Computed values

- ordered AlAs0.5Sb0.5 (space group R3m, No. 160), +0.5% uniaxial strain along [11-20]: DFT-HSE06 computed energy gap 1.1 eV
- Ga2Te5 (space group I4/m), +2.25% uniaxial strain along [100], other dimensions held: GLLB-SC computed minimum direct band gap 1.835 eV; vs experiment: Ga2Te5 (I4/m): smallest direct gap 1.36 eV (film, optical absorption corrected for scattering)
- zirconium(IV) telluride (space group R-3m, No. 166): vdW-DF3-opt1 density of states within about 0.2 eV of the Fermi energy 0.316 states/eV per atom, average vF 5.019 10⁵ m/s
- CsNaSe (space group P-6m2), on the lattice of CsNaS: DD-RSH-CAM computed minimum direct band gap 3.610 eV
- La3Ca (space group P-6m2, No. 187): PET-OMAD-S (machine-learned potential) E_f 0.0 eV atom⁻¹
- Ga3In2BP6 (space group Pmm2, No. 25), on the lattice of In2Ga3BAs6: DFT-HSE06 computed energy gap 1.1 eV
- HfCu2P2 (space group P-3m1, No. 164), at 2 GPa: r²SCAN-L density of states within about 0.2 eV of the Fermi energy 0.107 states/eV per atom
- B2NP (space group P-4m2, No. 115): evGW0@r²SCAN computed minimum direct band gap 2.439 eV
- RhZnScO4 (space group Imma, No. 74), +0.75% biaxial strain in the (100) plane: LDA+U computed energy gap 0.5 eV
- Ag2Pb2SeTeF2 (space group P4mm, No. 99): rSCAN computed energy gap 1.3 eV
- InSbTe2 (space group P4/mmm): DFT-PBEsol Hill shear modulus 18.03 GPa, Young's modulus (Voigt–Reuss–Hill average) 48.51 GPa, elastic stiffness constant C11 74.58 GPa, elastic stiffness constant C12 57.25 GPa, elastic stiffness constant C13 24.17 GPa, elastic stiffness constant C33 109.1 GPa
- MgBaPF (space group P4/nmm, No. 129): PET-OMAD-S (machine-learned potential) (remark: without LO-TO splitting) highest optical phonon frequency at Γ 361 cm⁻¹
- NiMnTiHf (space group P4mm, No. 99): DFT-HSE06 E_f 0.0 eV atom⁻¹
- Al2Ru (space group I4/mmm, No. 139): DFT-r2SCAN elastic stiffness constant C44 183.8 GPa, Poisson's ratio νH in the Hill approximation 0.202, polycrystalline longitudinal elastic wave velocity vl 7.668 km s⁻¹, vt (polycrystal) 4.685 km s⁻¹, θD^el 643.6 K; vs experiment: Al2Ru (orthorhombic TiSi2 type, Fddd): Debye temperature 520 K (ceramic, from elastic constants, ultrasonic pulse echo)
- NaScOsH6 (space group F-43m): PET-MAD-S 1.6 (machine-learned potential) atomic volume 9 Å^3/atom
- BiSbNb2O8 (space group Cm, No. 8): optB86b-vdW (remark: doubtful: it includes the strain energy of another functional's geometry) BiNbO4–SbNbO4 mixing energy (Cmc21 endmembers as reference) 17.83 meV/atom